ZrMoO5 (space group C2/c, No. 15)
functional: TPSSh
calculated VBM–CBM gap: 3.1 eV

Sc10SbAs7Se2 (space group Pm, No. 6)
functional: r²SCAN+SOC
calculated VBM–CBM gap: 0.0 eV

PbAt2 (space group R-3m)
functional: HISS+SOC
calculated VBM–CBM gap: 0.8 eV

RaIrPtSe4O2 (space group C2)
functional: PBEsol
calculated VBM–CBM gap: 0.0 eV

Fr2Se, (110) film, about 15 Å thick, with K for the outermost Fr
functional: HSE12
calculated VBM–CBM gap: 2.2 eV

LiTiSi2O6 (space group C2/c, No. 15)
functional: HSEsol
remark: doubtful: the result may owe much to the strain of another method's geometry
calculated VBM–CBM gap: 2.1 eV

BeZn3S4 (space group P-43m, No. 215)
functional: DD-RSH-CAM
calculated VBM–CBM gap: 4.7 eV

Ruddlesden-Popper Sr2TiO4 (space group I4/mmm), (100) surface, 5.8 Å film
functional: MS-B86bl
calculated VBM–CBM gap: 2.0 eV
experiment: bulk Sr2TiO4 (K2MgF4-type layered perovskite, I4/mmm): band gap = 3.46 eV (powder, diffuse reflectance spectroscopy)

VAu8(001) surface (space group I4/mmm, No. 139), d_slab = 6.0 Å
functional: HSE12s
remark: not the ground state
calculated VBM–CBM gap: 0.0 eV

orthorhombic InVO4
functional: PBEsol
calculated VBM–CBM gap: 3.1 eV

WZnAl2 (space group I-4m2, No. 119)
functional: PBEsol
calculated VBM–CBM gap: 0.0 eV

Ta3Nb3W4Mo2 (space group I4/mmm, No. 139)
functional: LAK
calculated VBM–CBM gap: 0.0 eV

V2Ru (space group P-3m1, No. 164)
functional: HSE12s
calculated VBM–CBM gap: 0.0 eV

MgSnP(100) surface (space group P4/nmm, No. 129), d_slab = 4.4 Å
functional: LDA
calculated VBM–CBM gap: 0.0 eV

MgLaNi2As2 (space group P-3m1, No. 164)
functional: PBEsol+DMFT
calculated VBM–CBM gap: 0.0 eV

Ta4Mo3(0001) surface (space group R-3m, No. 166), d_slab = 13.1 Å
functional: WC
calculated VBM–CBM gap: 0.0 eV

Fe3Al4 (space group I4/mmm, No. 139)
functional: PBEsol
calculated VBM–CBM gap: 0.0 eV

Ag3Cu2Al3(11-20) surface (space group R3m, No. 160), d_slab = 5.7 Å
functional: HSE06
calculated VBM–CBM gap: 0.0 eV

BaThSb2(11-20) surface (space group R-3m, No. 166), d_slab = 9.2 Å
functional: r2SCAN
calculated VBM–CBM gap: 0.7 eV

In2GaTeSe2 (space group Cm)
functional: r²SCAN+D3(BJ)
calculated VBM–CBM gap: 0.8 eV

IrRhAl4(010) surface (space group C2/m, No. 12), d_slab = 7.1 Å
functional: HSE06
calculated VBM–CBM gap: 0.0 eV

ZrNiCuAl(110) surface (space group F-43m, No. 216), d_slab = 8.6 Å
functional: r²SCAN+rVV10
calculated VBM–CBM gap: 0.0 eV

CsTiSeS2 (space group P-1, No. 2)
functional: HSEsol
calculated VBM–CBM gap: 1.7 eV

W3SeS (space group Cmcm, No. 63)
functional: HSE06
calculated VBM–CBM gap: 0.0 eV

Ca2Pd2Au3(001) surface (space group C2/m, No. 12), d_slab = 6.4 Å
functional: HISS
calculated VBM–CBM gap: 0.0 eV

MnCoGe(10-10) surface (space group P-62m, No. 189), d_slab = 21.0 Å
functional: HSE06
calculated VBM–CBM gap: 0.0 eV

BaIrO5(010) surface (space group P-1, No. 2), d_slab = 11.6 Å
functional: HSE06
remark: doubtful
calculated VBM–CBM gap: 0.4 eV

In2Al3Ga3Te4S4 (space group Cm, No. 8)
functional: rVV10
calculated VBM–CBM gap: 0.0 eV

Sc4AlSeS2 (space group P2/m, No. 10)
functional: HSE06
calculated VBM–CBM gap: 0.0 eV

BaMgGa3(100) surface (space group I-4m2, No. 119), d_slab = 11.3 Å
functional: HSE06
calculated VBM–CBM gap: 0.0 eV

MgScS2(11-20) surface (space group R-3m, No. 166), d_slab = 5.4 Å
functional: HSE06
calculated VBM–CBM gap: 0.0 eV

LaAg2Zn2 (space group I4/mmm, No. 139)
functional: r²SCAN+SOC
calculated VBM–CBM gap: 0.0 eV